Ba$_{2}$ZnSnS$_{5}$ [No. 36] by r2SCAN+rVV10 => formation energy -1.5 eV atom⁻¹
NaAgGeBr$_{4}$ [No. 74] by r2SCAN+rVV10 => formation energy -0.8 eV atom⁻¹
Li$_{6}$NiCo(CO$_{3}$)$_{2}$(PO$_{4}$)$_{2}$ [No. 6] by r2SCAN+U => formation energy -2.2 eV atom⁻¹
C$_{7}$H$_{10}$CoN$_{2}$O$_{11}$ [No. 2] by r2SCAN+U+rVV10 => formation energy -0.7 eV atom⁻¹
CoIr$_{3}$ [No. 25] by r2SCAN meta-GGA => formation energy 0.0 eV atom⁻¹
Sr$_{2}$Pd$_{6}$GaP [No. 166] by r2SCAN meta-GGA => formation energy -0.8 eV atom⁻¹
NiB (nickel monoboride) [No. 141] by r2SCAN meta-GGA => formation energy -0.2 eV atom⁻¹; vs experiment: NiB (Cmcm): formation enthalpy = -46 kJ/mol (quoted from thermochemical reference data)
Mn$_{21}$Si$_{2}$C$_{6}$ [No. 146] by r2SCAN meta-GGA => formation energy 0.0 eV atom⁻¹
FeCo2Sn3 [Pmma] by r2SCAN meta-GGA => formation energy 0.1 eV atom⁻¹
Sc4Ni3Cu2 [C2/m] by r2SCAN meta-GGA => formation energy -0.3 eV atom⁻¹
CaRh2SiP [I4mm] by r2SCAN meta-GGA => formation energy -1.1 eV atom⁻¹
Ni$_{4}$CdP$_{3}$ [No. 44] by r2SCAN meta-GGA => formation energy -0.4 eV atom⁻¹
La$_{3}$Ga$_{3}$Al$_{8}$ [No. 71] by r2SCAN meta-GGA => formation energy -0.4 eV atom⁻¹
Na2BaCrO4 [I-42m] by r2SCAN+U => formation energy -2.3 eV atom⁻¹
Sr$_{3}$Ag$_{4}$In$_{7}$ [No. 12] by r2SCAN meta-GGA => formation energy -0.4 eV atom⁻¹
Y2GaSbO7 [Imma] by r2SCAN meta-GGA => formation energy -2.8 eV atom⁻¹